{"compound": "InGa3Se4", "space_group": "Cm", "system": "sheet, 1 layer", "method": "DFT-LDA", "remark": "doubtful", "valence band maximum below the vacuum level [eV]": 5.94}
{"compound": "orthorhombic ordered Ga0.5Al0.5Sb", "space_group": "Pca2_1", "system": "(110) facet, 10.6 Å thick layer", "method": "HSE06 hybrid DFT", "valence band maximum below the vacuum level [eV]": 4.57}
{"compound": "HgZnSSe", "space_group": "P2221", "system": "(110) surface, 8.1 Å film", "method": "HSE06 hybrid DFT", "valence band maximum below the vacuum level [eV]": 6.24}
{"compound": "orthorhombic Pb2O3", "space_group": "Pnma", "system": "(001) facet, 5.9 Å thick layer", "method": "WC", "valence band maximum below the vacuum level [eV]": 5.29}
{"compound": "rhombohedral PtS2", "space_group": "R-3m", "system": "nanosheet, 2-layer", "method": "HSE06+D3", "valence band maximum below the vacuum level [eV]": 6.56}
{"compound": "triclinic KCl3", "space_group": "P-1", "system": "(001) facet, 15.2 Å thick layer", "method": "r2SCAN meta-GGA", "valence band maximum below the vacuum level [eV]": 7.32}
{"compound": "LiC2HO2", "space_group": "P-1", "system": "(010) surface, 4.7 Å film", "method": "optB88-vdW", "valence band maximum below the vacuum level [eV]": 6.39}
{"compound": "AlCl3", "space_group": "R-3", "system": "sheet, 2 layers", "method": "r2SCAN+D3(BJ)", "valence band maximum below the vacuum level [eV]": 8.28}
{"compound": "monoclinic AmI2", "space_group": "P2_1/c", "system": "(001) facet, 7.6 Å thick layer", "method": "HSE06 hybrid DFT", "valence band maximum below the vacuum level [eV]": 5.37}
{"compound": "anatase TiO2", "system": "(101) facet, 10.5 Å thick layer", "method": "r2SCAN+D3(BJ)-ATM", "valence band maximum below the vacuum level [eV]": 7.82, "experiment": "ionisation energy 8.07 eV ((101) face, photoelectron spectroscopy)"}
{"compound": "CsHg2InSe4", "space_group": "I222", "system": "(001) surface, 13.8 Å film", "method": "DFT (PBEsol)", "valence band maximum below the vacuum level [eV]": 5.72}
{"compound": "orthorhombic MgCd2Se3", "space_group": "Imm2", "system": "(010) facet, 19.2 Å thick layer", "method": "HSE06 hybrid DFT", "valence band maximum below the vacuum level [eV]": 6.56}